formula; symmetry; case; theory; remark; theoretical electronic band gap [eV]; experimental value
LiZnP; No. 216; at the r2SCAN geometry; CAM-B3LYP; -; 4.51; band gap = 2.04 eV (direct)
CsCl-type CsAu; Pm-3m; on the r2SCAN structure; LC-ωPBE; -; 4.45; optical gap = 2.6 eV (CsCl type, 298 K)
chalcopyrite ZnSnP2; I-42d; -; RPBE; -; 0.65; band gap = 1.66 eV
Th3P4-type Nd₃Te₄; -; -; AM05; 4f levels left out; 0.00; -
FeSi-type RuGe; -; -; B3LYP; -; 0.96; band gap = 0.15 eV (B20 cubic, ceramic, electrical resistivity)
Cs₂HgSe₂; No. 55; r2SCAN+rVV10 optimized structure; G0W0 from r2SCAN; -; 3.78; optical gap = 2.9 eV (powder, diffuse reflectance onset)
2H-WSe₂; -; -; HSEsol; -; 1.60; band gap = 1.2 eV (layer-type)
Cs₂MgSn₃Se₈; No. 19; r2SCAN+rVV10 optimized structure; G0W0 from r2SCAN, plus r2SCAN's shift by spin-orbit coupling; -; 2.62; band gap = 1.92 eV (orthorhombic)
tetragonal PtS; -; at the r2SCAN geometry; HISS; -; 2.26; optical gap = 1.4 eV (at an unstated temperature, by diffuse reflectance)
spinel ZnCr₂O₄; -; -; r2SCAN+rVV10; -; 2.63; -
foordite (SnNb₂O₆); -; at the r2SCAN geometry; HSE06 with spin-orbit coupling; -; 2.50; band gap = 2.4 eV
RbTi2(PO4)3; R-3c; -; revPBE+D3; -; 2.84; -